## tetragonal RbYTiO₄ (I4mm)
HSE06 hybrid DFT results
calculated band gap Eg: 4.14 eV

## tetragonal calcium zirconium oxide (CaZrO₃) (P4mm)
r2SCAN+rVV10 results
calculated band gap Eg: 3.99 eV

## monoclinic SnZnTe₂ (Cm)
HSE03 results
calculated band gap Eg: 0.00 eV

## hexagonal Cu₂VN₂Br (P6̄m2)
DFT (PBEsol) results
calculated band gap Eg: 0.00 eV

## monoclinic ordered Hg₀.₂₅Zn₀.₇₅S (Pm), +3% biaxial strain parallel to (010)
DFT-LDA results
calculated band gap Eg: 0.62 eV

## rhombohedral Mg₂TiHfO₆ (R3)
PBEsol0 results
calculated band gap Eg: 6.30 eV

## tetragonal RhPd (P4/mmm)
DFT (PBE) results
calculated band gap Eg: 0.00 eV

## rhombohedral GaBiO₃ (R3̄c)
revPBE results
calculated band gap Eg: 2.40 eV

## tetragonal Ba₂ZrSnO₆ (P4/mmm), -3% [001] uniaxial strain, lateral dimensions fixed
HSE06@PBE results
calculated band gap Eg: 4.54 eV
measured: unstrained BaZr0.5Sn0.5O3 (alloy, Pm-3m): band gap 4.2 eV (UV-vis diffuse reflectance at room temperature)

## C15 ScAl₂ (Fd3̄m), +3% biaxial strain parallel to (001)
DFT-LDA results
calculated band gap Eg: 0.00 eV
measured: unstrained ScAl2 (C15 (Cu2Mg type), Fd-3m): band gap 0 eV (a metal, no gap)

## rhombohedral ZrMoCN (R3m)
r2SCAN meta-GGA results
calculated band gap Eg: 0.00 eV

## trigonal ordered MoSe₁.₅Te₀.₅ (P3m1)
PBE0@PBE results
calculated band gap Eg: 1.64 eV
measured: MoSe1.5Te0.5 (alloy, P63/mmc): optical gap 1.42 eV (1 layer, photoluminescence peak)

## monoclinic ordered In₀.₅Ga₀.₅N (Cm), ε_[001] = -0.5%, uniaxial
DFT (PBEsol) results
calculated band gap Eg: 0.45 eV
measured: In0.5Ga0.5N (alloy, wurtzite, P63mc): band gap 1.75 eV (film, 295 K, optical absorption)

## monoclinic Ca₂Mg₄AsBi₃ (Cm), +2.4% [001] uniaxial strain, lateral dimensions fixed
HSE06@PBE results
calculated band gap Eg: 0.86 eV

## monoclinic Sc₂Ti₂S₇ (C2/m)
DFT (PBEsol) results
calculated band gap Eg: 0.64 eV

## AlF3 (Pm-3m), +1% biaxial strain in the (001) plane
WC results
calculated band gap Eg: 7.21 eV
measured: unstrained AlF3 (R-3c): band gap 11.0 eV (approximate value)